crystal	symmetry	system	expt.	method	formation enthalpy [eV/atom]
Ba3Ti2O7	I4/mmm	without spin polarization	-	r2SCAN meta-GGA	-3.33
La7Ga16TaO36	P1	-	-	r2SCAN meta-GGA	-2.56
SbB3O6	C2	-	-	r2SCAN meta-GGA	-2.29
alpha-chromium	-	without spin polarization	-	r2SCAN meta-GGA	0.26
BiGaO3	Pcca	-	-	HSE06 hybrid DFT	-1.54
RbCu2TaSe4	Ama2	-	-	r2SCAN+rVV10	-0.86
spinel MgSc2Te4	-	-	-	r2SCAN meta-GGA	-1.33
Sr2AgZn	Amm2	-	-	r2SCAN meta-GGA	-0.24
Sc2NpO6	P4_2/mnm	-	-	r2SCAN meta-GGA	-3.50
TlAg16Ga7Al8S32	I-4	-	-	r2SCANh	-0.78
HfGe2F8	C2/m	-	-	r2SCAN+D4	-3.01
Ca2Zn2As3	C2/m	-	-	r2SCAN meta-GGA	-0.94
CeZr11O24	P1	-	-	r2SCAN meta-GGA	-3.72
Hf5Te4	I4/m	-	-	r2SCAN+rVV10	-0.75
RbLaSe4	P4/nbm	-	-	r2SCAN+rVV10	-1.42
TaWSe4	P-6m2	-	-	r2SCAN+D4	-0.76
SrPdZn	Pnma	without spin polarization	-	r2SCAN meta-GGA	-0.57
HfMo7S16	Cm	-	-	r2SCAN+D4	-1.03
Ag8Mg3PtGa4F28	P1	-	-	r2SCAN meta-GGA	-2.34
WFe2 Laves phase	-	-	-	r2SCAN meta-GGA	0.13
scheelite-type potassium periodate	-	-	formation enthalpy -467.2 kJ/mol (298 K)	r2SCAN meta-GGA	-0.76
Fe2Co2Ga	R-3m	-	-	r2SCAN meta-GGA	-0.18
D022 TaPd3	I4/mmm	-	formation enthalpy -144.4 kJ/mol (direct synthesis calorimetry at 1473 K)	r2SCAN meta-GGA	-0.48
Sc3InO6	R-3	-	-	r2SCAN meta-GGA	-3.30